First-principles data

HSE06@PBE run on Tl3AsSe3 [R3m] finished: computed VBM–CBM gap = 0.72 eV [measured: band gap = 1.3 eV]
WC run on PbTi3, (0001)-oriented film, around 10 angstroms thick, outermost lead swapped out for tin finished: computed VBM–CBM gap = 0.00 eV
HSE06@PBE run on SnS [Pnma] finished: computed VBM–CBM gap = 1.05 eV [measured: band gap = 1.1 eV (herzenbergite, indirect)]
HSE06 run on CdZnBr4 [P-1] finished: computed VBM–CBM gap = 4.09 eV
LDA run on CrS2 [I-42d], (110) face, d_slab = 7.2 Å (remark: doubtful: the cells may differ in a second way, such as a distortion that only some of them made, so their differences needn't come from the stated change) finished: computed VBM–CBM gap = 0.00 eV
HSE06@PBE run on 2H ε-GaSe, 2D sheet, 2-layer finished: computed VBM–CBM gap = 2.22 eV [measured: GaSe (monolayer, P-6m2): band gap = 3.5 eV (monolayer, film, scanning tunnelling spectroscopy)]
PBE0@PBE run on pyrite-type CdSe2 [Pa-3] finished: computed VBM–CBM gap = 2.16 eV
HSE06@PBE run on In4N3Cl3 [Cm] finished: computed VBM–CBM gap = 0.41 eV
PBE+D3(BJ) run on BiSbS2I2 [Pmc21], 2D sheet, 2-layer finished: computed VBM–CBM gap = 1.63 eV
HSEsol run on CdGeBr4Cl2, sheet finished: computed VBM–CBM gap = 2.98 eV
HSE06@PBE run on ordered Ga0.5Al0.5N [P3m1], (11-20) face, d_slab = 4.7 Å finished: computed VBM–CBM gap = 2.85 eV
PBE+D3(BJ) run on ordered TaWS0.5Se3.5 [Pm] finished: computed VBM–CBM gap = 0.00 eV
PBEsol run on MgTe [P63mc], (10-10) surface, 3.9 Å film finished: computed VBM–CBM gap = 2.82 eV [measured: bulk MgTe (phase not stated): band gap = 3.6 eV]
B3LYP run on CdRb2I2Cl2 [I4/mmm] finished: computed VBM–CBM gap = 3.78 eV
PBE0 run on ordered Mg0.5Zn0.5Sc2Se4 [F-43m] finished: computed VBM–CBM gap = 2.15 eV
GW (G0W0@PBE) run on ordered GaS0.5Se0.5 [P-6m2] finished: computed VBM–CBM gap = 1.92 eV
HSE06@PBE run on AlGaO3 [R3] finished: computed VBM–CBM gap = 5.71 eV [measured: AlGaO3 (alloy, R-3c): band gap = 6.45 eV (film, XPS energy-loss onset)]
PBE0 run on Si2GeS6 [C2] finished: computed VBM–CBM gap = 3.66 eV
HSE06 run on GaIn3N3As [P3m1], (11-20) face, d_slab = 7.1 Å finished: computed VBM–CBM gap = 0.21 eV
r2SCAN run on CuCoSi2 [Pmc21] finished: computed VBM–CBM gap = 0.00 eV
rSCAN run on ordered Ta0.25Nb0.75N [C2] finished: computed VBM–CBM gap = 0.52 eV
HSEsol run on ordered AlP0.5As0.5 [R3m], (11-20) face, d_slab = 6.0 Å finished: computed VBM–CBM gap = 0.95 eV
revTPSS run on FeNbSb [F-43m], (110) face, d_slab = 10.4 Å finished: computed VBM–CBM gap = 0.00 eV [measured: bulk FeNbSb (F-43m): band gap = 0.41 eV (room-temperature FTIR reflectance)]
PBE run on NbTa2C2Si [I4mm] finished: computed VBM–CBM gap = 0.00 eV
HSE06 run on fluorite-type SrF2, (111) face, d_slab = 13.3 Å finished: computed VBM–CBM gap = 8.25 eV
r2SCAN run on Sn2AuPd [P-3m1] finished: computed VBM–CBM gap = 0.00 eV
LDA (VWN) run on SbOBr [P4/nmm], 2D sheet, 2-layer finished: computed VBM–CBM gap = 1.55 eV
PBE run on Ga2La, (10-11)-oriented film, around 9 angstroms thick, outermost gallium swapped out for palladium finished: computed VBM–CBM gap = 0.00 eV
PBE0@PBE run on rock-salt MgO finished: computed VBM–CBM gap = 7.24 eV [measured: band gap = 7.6 eV]
optB88-vdW run on ordered Hf1.5Ti1.5MoN2 [C2] finished: computed VBM–CBM gap = 0.00 eV
PBE run on AgSe [C2/c], (010) face, d_slab = 4.1 Å finished: computed VBM–CBM gap = 0.00 eV
HSE06@PBE run on PbBr2 [P42/mnm] (remark: doubtful: the step to a band edge, which was taken from another method's bands, may not hold here) finished: computed VBM–CBM gap = 3.16 eV [measured: PbBr2 (Pnma): band gap = 4.23 eV (from exciton spectrum)]